Li3VO4 (space group Pmn21)
functional: HSE06's gap, shifted by Allen-Heine-Cardona theory (PBEsol) and a learned potential's expansion (of a structure that only it relaxed)
calculated energy gap (T = 300 K): 4.61 eV
expt.: optical gap 3.87 eV (single crystal, UV-visible transmission edge)